Computed values

Mg3BN3 [P63/mmc], +0.75% biaxial strain in the (0001) plane
functional: HSE
calculated energy gap: 2.50 eV

CaSc2TiO6 [R-3], on the lattice of CaSc2HfO6
functional: DSH
calculated energy gap: 6.77 eV

ThAgLiK2O4 [Cm]
functional: mTASK
remark: doubtful
reciprocal of the direction-averaged inverse hole effective mass: 4.448 m_0

Sc2RuPt [P4/mmm]
functional: vdW-DF3-opt1
remark: doubtful
mean Fermi speed: 5.028 10⁵ m/s

intermetallic VNi2Ag [P4/mmm]
functional: r²SCAN
remark: without LO-TO splitting
top zone-centre optical mode: 289 cm⁻¹

NbWTi2C4 [R3m]
functional: r²SCAN
atomic volume: 10.5 A^3/atom

rubidium yttrium scandium selenide Rb2YScSe4 [P2/m], uniaxial strain ∥ [001]: +2.4%, transverse dimensions constant
functional: AM05
strain energy E_s: 3.954 meV atom⁻¹
σ (uniaxial, tension positive): 1.704 GPa

AgGaSeTe [I212121]
functional: GGA-PBEsol
calculated min. direct gap: 0.232 eV

intermetallic ScNb2Pt6Ni3 [C2/m]
functional: HSE
formation energy from the elements: -0.72 eV atom⁻¹

Te4Sb3AsI4 [Cm]
functional: rVV10
atomic volume: 37.0 A^3/atom

Pd [Fm-3m], +1.5% isotropic strain within the (111) plane
functional: r²SCAN
atomic volume: 15.1 A^3/atom
lab value: unstrained Pd (Fm-3m): volume 14.75 Å³/atom (diffraction)

zinc aluminum sulfide ZnAl2S4 [P-42m]
functional: MACE-MPA-0 (machine-learned potential)
lowest optical-branch frequency at the BZ center (negative for an imaginary mode): 106.7 cm⁻¹

antiperovskite CuNi3N
functional: HSE
atomic volume: 10.2 A^3/atom

InHf2Ti [P4/mmm]
functional: GGA-PBEsol
K_0: 109 GPa

mercury molybdenum oxide HgMoO4 [C2/c]
functional: r2SCAN+D3(BJ)
calculated energy gap: 2.52 eV

Sc2MgSiO6 [R-3]
functional: rev-vdW-DF2
remark: doubtful: it includes the strain energy of another functional's geometry
formation energy from the elements: -3.28 eV atom⁻¹

CdZnCa2Ba2S6 [Amm2]
functional: r²SCAN
average distance between Cd and its 4 nearest neighbours: 2.519 angstrom

Rb4Li4Te3Se [I4mm]
functional: HSE
highest phonon frequency at q = 0 for the cell used in the calculation: 331.2 cm⁻¹
alloy formation enthalpy from the P4/nmm parent compounds RbLiTe and RbLiSe: 7.804 meV atom⁻¹

Si9Ge3N16 [P1]
functional: r²SCAN
average distance between Ge and its 4 nearest neighbours: 1.832 angstrom

iron rhodium cobalt silicide FeRhCoSi [F-43m]
functional: rev-vdW-DF2
magnetic moment per atom: 1.17 μB/atom

copper nitride Cu3N [P6322]
functional: vdW-DF-C09
atomic volume: 10.7 A^3/atom
lab value: Cu3N (Pm-3m): volume 13.87 Å³/atom (diffraction)

intermetallic TaCu5 [P4/mmm]
functional: r²SCAN
formation energy from the elements: 0.07 eV atom⁻¹

scandium silver sulfide ScAgS2 [R-3m]
functional: r²SCAN
density: 3.915 g cm⁻³
mean NN distance: 2.406 angstrom
cell parameter a: 3.775 angstrom
cell parameter along the c axis: 22.36 angstrom
mean Ag-site bond distance (CN = 2): 2.349 angstrom

MgCd3S3Se [P3m1], at 1 GPa
functional: GGA-PBEsol
atomic volume: 24.7 A^3/atom